Calculated properties

Q: What does revPBE give for MgCd$_3$Se$_4$ (Amm2, No. 38) (under uniaxial strain of +3% in the [100] direction, other dimensions fixed)?
A: The m$_h$* (harmonic average over directions) is 0.269 m₀, the E(ε) − E(0) is 5.207 meV atom⁻¹ and the tension-positive uniaxial stress is 1.875 GPa.

Q: What does PET-OMat-S (machine-learned potential) give for FePd (Pm$\bar{3}$m, No. 221) (remark: not the ground state)?
A: The V/N is 14 Å³/atom.

Q: What does LDA give for AlP$_2$N$_3$ (Fmm2, No. 42)?
A: The D(E) averaged from about 0.2 eV below to about 0.2 eV above E$_F$ is 0.154 states/eV per atom.

Q: What does rev-vdW-DF2 give for B$_{12}$GeC$_2$ (Cm, No. 8) (-2.4% [001] uniaxial strain)?
A: The m$_h$* (harmonic average over directions) is 0.748 m₀.

Task: estimate the SevenNet-0+D3(BJ) (machine-learned potential) result for Hf$_2$ZrSnO$_8$ (I$\bar{4}$2m, No. 121).
Answer: V/N 11 Å³/atom

Q: What does PBE give for SiGe (Pm, No. 6)?
A: The V/N is 22 Å³/atom.

Q: What does PBEsol give for LaY2AlO6 (P3m1)?
A: The theoretical density is 5.686 g/cm3, the average nearest-neighbor distance is 2.178 angstrom, the a-axis lattice constant is 3.616 angstrom, the unit-cell edge length c is 11.34 angstrom and the ⟨d⟩ from the Al site to its 4 NNs is 2.039 angstrom.

Task: estimate the PBEsol result for Hf$_2$Ti$_6$CN$_3$ (C2/m, No. 12) (-3% [100] uniaxial strain).
Answer: D(E) averaged from about 0.4 eV below to about 0.4 eV above E$_F$ 0.538 states/eV per atom, E(ε) − E(0) 8.389 meV atom⁻¹ and tension-positive uniaxial stress -6.789 GPa

Q: What does PBE give for an atomically thin sheet of Sb$_4$SSe$_3$Te$_2$?
A: The average nearest-neighbor distance is 2.872 angstrom, the vertical distance between the top and bottom atoms is 7.090 angstrom, the a-axis lattice constant is 4.124 angstrom, the b is 7.144 angstrom and the ⟨d⟩ from the Sb site to its 6 NNs is 2.940 angstrom.

Q: What does MACE-MPA-0 (machine-learned potential) give for Zn$_2$SeTe (P2, No. 3) (ε$_{biax}$ = +1.2% in the (100) plane)?
A: The V/N is 24 Å³/atom.

Q: What does WC give for a sheet of WMo3SSe7 (-2% biaxial strain in its plane)?
A: The theoretical lowest direct bandgap is 1.573 eV.

Q: What does LDA give for SrAl$_2$NbO$_6$ (P4/mmm, No. 123) (remark: doubtful: it includes the strain energy of another functional's geometry)?
A: The formation energy from the elements is -3.0 eV per atom.

Task: estimate the r²SCAN+rVV10 result for Cr$_2$OSI$_2$ (Pmm2, No. 25) (at a pressure of 3 GPa).
Answer: a-axis lattice constant 3.521 angstrom, b 4.375 angstrom, unit-cell edge length c 8.380 angstrom, theoretical density 5.220 g/cm3, average nearest-neighbor distance 2.344 angstrom and shortest bond length from Cr to its first coordination sphere 2.145 angstrom

Q: What does HSE06@PBE give for SrAl$_2$ZrO$_6$ (P4/mmm, No. 123) (at a pressure of 6 GPa)?
A: The theoretical band gap is 3.7 eV.

Task: estimate the r²SCAN+rVV10 result for orthorhombic CsPbBr$_3$ (under uniaxial strain of +2% in the [100] direction, other dimensions fixed).
Answer: theoretical band gap 3.3 eV

Q: What does PBEsol give for RbNaCO$_3$ (P3m1, No. 156) (under uniaxial strain of -1.5% in the [0001] direction, other dimensions fixed)?
A: The average nearest-neighbor distance is 1.749 angstrom, the shortest bond length from Na to its first coordination sphere is 2.400 angstrom and the first-shell Na bond distance (max.) is 3.413 angstrom.

Task: estimate the PBEsol result for In$_8$P$_3$As$_5$ (Pm, No. 6) (33% unlike-species pairs, Pm ordering).
Answer: E$_{rel}$ (reference: Pm ordering, 46% unlike pairs) -0.101 meV atom⁻¹

Experimentally, RuO2 (P42/mnm) has a volume of 10.45 Å³/atom (diffraction).
Q: What does RPBE give for rutile RuO$_2$?
A: The V/N is 11 Å³/atom.

Task: estimate the PBEsol result for Ga$_3$AlAs$_4$ (Cm, No. 8) (under uniaxial strain of +4.5% in the [001] direction, other dimensions fixed) (remark: doubtful: the gap is so narrow that the bands may be inverted).
Answer: m$_h$* (harmonic average over directions) 0.093 m₀

Task: estimate the revTPSS result for Sn$_3$PbGe$_4$Si$_4$ (Cm, No. 8) (under uniaxial strain of +1% in the [010] direction, other dimensions fixed).
Answer: D(E) averaged from about 0.4 eV below to about 0.4 eV above E$_F$ 0.062 states/eV per atom

Task: estimate the PBE+D4 result for MgCdS$_2$ (R$\bar{3}$m, No. 166) (-0.8% [11$\bar{2}$0] uniaxial strain) (remark: doubtful).
Answer: m$_e$* 0.29 m₀

Task: estimate the PBE+D3(BJ) result for YTeCl (P63mc).
Answer: lowest zone-center optical phonon frequency (negative if imaginary) 35.44 cm-1, orientationally averaged electronic relative permittivity ε$_r$,∞ 6.641, long-wavelength index of refraction (isotropic average) 2.577 and optical birefringence (extraordinary minus ordinary) -0.369

Q: What does PBE+U give for Cr$_2$S$_2$O$_9$ (Fdd2, No. 43)?
A: The magnetic moment is 0.2 μ_B/atom.

Q: What does PBE+U give for SrCaHf$_2$O$_6$ (Imm2, No. 44)?
A: The m$_e$* is 0.66 m₀.

Q: What does PBE give for MgV$_4$Ru (I4/mcm, No. 140)?
A: The highest spin magnetic moment among all atomic sites is 0.000 μ_B.

Q: What does r²SCAN give for HgPbSSe (Pmm2, No. 25)?
A: The lowest zone-center optical phonon frequency (negative if imaginary) is 11.07 cm-1.

Task: estimate the PET-OMat-S (machine-learned potential) result for Al$_4$As$_3$Sb (Amm2, No. 38).
Answer: compression modulus 61 GPa

Task: estimate the PBEsol result for KCNTe (Pbcm, No. 57).
Answer: total (electronic + ionic) dielectric constant 8

Task: estimate the PBEsol result for Zr$_2$SiGe (Pmn2$_1$, No. 31) (ε$_{biax}$ = -3% in the (001) plane, all other strains zero).
Answer: average nearest-neighbor distance 2.566 angstrom, shortest bond length from Zr to its first coordination sphere 2.649 angstrom and first-shell Zr bond distance (max.) 2.928 angstrom

When Al (Fm-3m) is measured, the volume is 16.60 Å³/atom (diffraction).
Q: What does PBEsol give for hcp Al (P6$_3$/mmc, No. 194)?
A: The V/N is 16 Å³/atom.

Task: estimate the PW91 result for Ta$_2$VC$_3$ (Immm, No. 71).
Answer: V/N 11 Å³/atom

Q: What does rev-vdW-DF2 give for ZrPdSe$_4$ (P2/m, No. 10) (+2.4% [001] uniaxial strain)?
A: The V/N is 23 Å³/atom.